First-principles data

HSE predicts that Sc3InO6 [R3] has a computed lowest direct bandgap of 5.67 eV.
HSE06+D3 predicts that BiCuF8 [P-1] (without spin polarization) has a computed lowest direct bandgap of 3.09 eV and a crystallographic density D_x of 4.99 g/cm^3.
HSE gives RaB2O4 [R-3] a computed lowest direct bandgap of 5.96 eV.
HSE predicts that LaF3 [Pnma] has a computed lowest direct bandgap of 9.74 eV. When LaF3 (P-3c1) is measured, the band gap is 9.7 eV.
HSE predicts that La4Y2O9 [P21/c] has a computed lowest direct bandgap of 5.95 eV.
HSE predicts that LaNbO4 [I41/a] has a computed lowest direct bandgap of 5.85 eV. Measurements on LaNbO4 (monoclinic fergusonite, C2/c) find a band gap of 4.35 eV (powder, UV-vis diffuse reflectance).
r²SCAN+rVV10 predicts that KCu2AsSe4 [I-42m] has a computed lowest direct bandgap of 0.39 eV.
HSE gives Mg5V4O9 [P-31m] a computed lowest direct bandgap of 3.13 eV.
HSE predicts that Ca2Hf7O16 [R-3] has a computed lowest direct bandgap of 6.01 eV.
HSE gives Hf2SnGeO8 [I-42m] a computed lowest direct bandgap of 4.42 eV and a computed E_g (with SOC) of 4.25 eV.
HSE predicts that Li2ZnGeSe2S2 [Pc] has a computed lowest direct bandgap of 3.48 eV and a computed E_g (with SOC) of 3.24 eV.
HSE gives Rb2CuNbTe4 [Fddd] a computed lowest direct bandgap of 1.59 eV and a computed E_g (with SOC) of 1.19 eV.
r²SCAN gives HgF2·H2O [P21/c] a computed lowest direct bandgap of 2.06 eV.
HSE gives Nd8Y4Mg4O20BrCl3 [P1] (remark: 4f levels left out) a computed lowest direct bandgap of 5.45 eV.
HSE gives ZnZr2N2Se2 [R3m] a computed lowest direct bandgap of 2.60 eV and a computed E_g (with SOC) of 1.07 eV.
HSE predicts that tetragonal spinel Zn2GeO4 has a computed lowest direct bandgap of 3.73 eV. When Zn2GeO4 (R-3) is measured, the band gap is 4.68 eV.